Calculated properties

Q: What does PET-OMat-S (machine-learned potential) give for substitutional indium on the tin site (In_Sn) (site 2 of 2) in Ge₂Sn (P3m1) (1 out of 8)?
A: The ΔE_sub is 0.31 eV.

Q: What does DFT (LDA) give for a 2D slab of HfZrSe₂Te₂ (C2/m) (1-layer slab) (remark: doubtful: it includes the strain energy of another functional's geometry)?
A: The heat of formation is -1.01 eV per atom.

Task: estimate the optB88-vdW result for a neutral Si vacancy (4-fold site) in CeIr2Si2 (P4/nmm) (30-atom cell, from the pure elements) (remark: doubtful: it includes the strain energy of another functional's geometry).
Answer: ΔEf 1.30 eV

Q: What does DFT-PBE give for beta-FeB (Pnma)?
A: The V/N is 8.0 Å^3/atom.
Experimentally, it has a volume of 8.23 Å³/atom (300 K, diffraction).

Q: What does DFT-r2SCAN give for the (110) surface of NiRu (P4/mmm) (thickness t = 9.0 Å)?
A: The work function is 4.87 eV.

Task: estimate the DFT-PBEsol result for Mg substituting for Au (next to 2 Ag, 6 Au and 4 Pd) in PdAu2Ag (P2/m) (12.5% Mg).
Answer: lattice constant a 4.862 Å, lattice parameter b 2.862 Å, lattice parameter c 4.899 Å, average nearest-neighbor distance at the 12-coordinate dopant site 2.827 Å and ΔV_atom/V_atom -0.228 %

Task: estimate the HSEsol result for Ag substituting for Mg in MgZnO2 (Pmc21) (1 in 8).
Answer: calculated largest gap near EF 1.801 eV, calculated E_gap (HOMO-LUMO) 1.214 eV, total magnetization of the cell 1 μB and largest local magnetic moment (spin contribution) 0.385 μB
In experiments on Mg0.5Zn0.5O (alloy), the band gap is 4.5 eV (film, metastable solid solution).

Q: What does SevenNet-0 (machine-learned potential) give for PbHfSi₃O₉ (P6̄c2)?
A: The heat of formation is -2.79 eV per atom.

Task: estimate the DFT-PBEsol result for the (112̄0) surface of BiSb (R3m) (thickness t = 8.9 Å).
Answer: average nearest-neighbor distance 2.978 Å, film thickness (nucleus to nucleus) 7.072 Å and smallest interatomic separation 2.973 Å

Task: estimate the WC result for CoNi (R-3m) (remark: doubtful: it includes the strain energy of another functional's geometry).
Answer: heat of formation 0.01 eV per atom

Task: estimate the PET-OMat-S (machine-learned potential) result for Mg2Hg2Se2TeS (Pm).
Answer: modulus of rigidity (Hill average) 14.31 GPa, E_Hill 38.51 GPa and highest Gamma-point phonon wavenumber of the calculated cell 285.2 cm-1

Q: What does DFT-PBEsol give for SnSi₂Ge₃ (Imm2)?
A: The heat of formation is 0.04 eV per atom.

Task: estimate the DFT-PBE result for the (001) surface of C54 TiGe2 (Fddd) (10.9 Å film).
Answer: near-Fermi-level density of states (DOS, window half-width ≈ 0.2 eV) 0.722 states/eV per atom

Q: What does DFT-PBEsol give for TiTe₂ (Fd3̄m)?
A: The V/N is 26.2 Å^3/atom.
In experiments on TiTe2 (P-3m1), the volume is 26.76 Å³/atom (diffraction).

Task: estimate the EAM (force field) result for the (0001) surface of D024 TiNi₃ (thickness t = 6.2 Å).
Answer: surface energy γ 1.73 J/m^2

Task: estimate the DFT-PBE result for the (0001) surface of 4H-Ag (thickness t = 7.0 Å) (remark: doubtful).
Answer: near-Fermi-level density of states (DOS, window half-width ≈ 0.2 eV) 0.305 states/eV per atom